| Crystal | Symmetry | System | experiment | Method | Result |
|---|---|---|---|---|---|
| cubic Sc2O3 | Ia-3 | - | - | revPBE | C33 255 GPa; C44 80.6 GPa; C66 80.6 GPa |
| chalcopyrite ZnGeAs2 | - | - | - | r²SCANh | shear modulus (isotropic average) 45.5 GPa; Young's modulus (isotropic average) 113 GPa; ν (polycrystalline) 0.239; C11 114 GPa; C12 50.4 GPa; C13 51.7 GPa |
| srebrodolskite (Fe2Ca2O5) | - | - | - | r²SCAN0 | bulk modulus B 147 GPa |
| fluorite CdF2 | Fm-3m | - | zone-centre TO phonon 202 cm⁻¹ (fluorite, infrared-active F1u mode) | vdW-DF-cx | zone-centre transverse optical phonon frequency 217 1/cm |
| BiAgCs2Cl6 double perovskite | Fm-3m | - | volume 31.43 Å³/atom (293 K, diffraction) | PBE | volume per atom 32.8 Å³/atom |
| rock-salt CsF | - | at the r2SCAN geometry | electronic permittivity 2.16 | r²SCAN with spin-orbit coupling, by independent particles and with the shift to HSE06's gap | optical dielectric constant 2.30 |
| Pd2HfIn | Fm-3m | - | a = 6.53 Å (polycrystal, powder XRD) | RPBE | lattice parameter a 6.655 angstrom |
| ZrSiS | P4/nmm | - | bulk modulus 141 GPa (tetragonal PbFCl-type, high-pressure synchrotron XRD) | PBE+D3 | bulk modulus B 140 GPa |
| zinc-blende InAs | F-43m | - | formation enthalpy -58.6 kJ/mol (298 K) | MACE-MPA-0 (a learned potential that was trained on PBE), at its own relaxed structure and not DFT's | formation energy per atom -0.25 eV/atom |
| perite (BiPbO2Cl) | - | - | optical gap 2.45 eV (at an unstated temperature, by diffuse reflectance, on a powder) | revTPSS | theoretical Eg^dir 2.08 eV |
| Cu3Au-type Pt3Cr | - | - | a = 3.873 Å (diffraction) | HSE06+D3 | lattice parameter a 3.852 angstrom |
| CeN | Fm-3m | - | formation enthalpy -326.4 kJ/mol (298 K) | r²SCAN+rVV10 | formation energy per atom -1.75 eV/atom |